{"compound": "Bi2MgSr2", "space_group": "Cmc2_1", "method": "PET-OMat-S (machine-learned potential)", "remark": "without LO-TO splitting", "ω_max(Γ) [cm-1]": 219}
{"compound": "MnPbF6", "space_group": "R-3m", "method": "N12", "remark": "without LO-TO splitting", "ω_max(Γ) [cm-1]": 613}
{"compound": "Mo2C", "space_group": "R-3m", "method": "r2SCAN", "remark": "without LO-TO splitting", "ω_max(Γ) [cm-1]": 630}
{"compound": "In5P2As3", "space_group": "Cm", "system": "pressurized to 1.5 GPa", "method": "PBEsol", "remark": "without LO-TO splitting", "ω_max(Γ) [cm-1]": 324}
{"compound": "Ca2LiPSe", "space_group": "P4/mmm", "method": "PET-OMat-S (machine-learned potential)", "remark": "without LO-TO splitting", "ω_max(Γ) [cm-1]": 702}
{"compound": "B2PAs", "space_group": "Pmc2_1", "system": "biaxial ε_∥ = +1.2%, (001) plane", "method": "PET-OMat-S (machine-learned potential)", "remark": "without LO-TO splitting", "ω_max(Γ) [cm-1]": 737}
{"compound": "MgPd3", "space_group": "I4/mmm", "method": "PBEsol", "remark": "without LO-TO splitting", "ω_max(Γ) [cm-1]": 268}
{"compound": "SnAl2ZnN4", "space_group": "I-4", "method": "r2SCAN", "remark": "without LO-TO splitting", "ω_max(Γ) [cm-1]": 714}
{"compound": "MgZnSi2Sb3P", "space_group": "P1", "method": "PBEsol", "remark": "without LO-TO splitting", "ω_max(Γ) [cm-1]": 429}
{"compound": "brookite TiO2", "space_group": "Pbca", "system": "+1.6% uniaxial strain along [001]", "method": "r2SCAN", "remark": "without LO-TO splitting", "ω_max(Γ) [cm-1]": 849, "experimental value": "unstrained TiO2 (rutile, P42/mnm): highest zone-centre phonon 826 cm⁻¹ (B2g, highest Raman-active mode)"}
{"compound": "Al2O3", "space_group": "Cmc2_1", "method": "PBEsol", "remark": "without LO-TO splitting", "ω_max(Γ) [cm-1]": 1036, "experimental value": "Al2O3 (corundum, R-3c): highest zone-centre phonon 751 cm⁻¹ (ceramic, Raman backscattering)"}
{"compound": "21R-SiC", "space_group": "R3m", "system": "+3.6% uniaxial strain along [1-100]", "method": "r2SCAN", "remark": "without LO-TO splitting", "ω_max(Γ) [cm-1]": 948, "experimental value": "unstrained SiC (3-layer polytype, F-43m): highest zone-centre phonon 795 cm⁻¹ (Raman)"}
{"compound": "SnPd2Cu", "space_group": "Fm-3m", "method": "r2SCAN", "remark": "without LO-TO splitting", "ω_max(Γ) [cm-1]": 177}
{"compound": "Zn4HgTe5", "space_group": "I-4m2", "method": "Stillinger-Weber (force field)", "remark": "without LO-TO splitting", "ω_max(Γ) [cm-1]": 276}
{"compound": "Ga3InAu4Hf4", "space_group": "P-43m", "system": "pressurized to 4 GPa", "method": "PET-OMAD-S (machine-learned potential)", "remark": "without LO-TO splitting", "ω_max(Γ) [cm-1]": 206}
{"compound": "GaB2N2As", "space_group": "P3m1", "system": "on the lattice of GaB2N2P", "method": "rVV10", "remark": "without LO-TO splitting", "ω_max(Γ) [cm-1]": 959}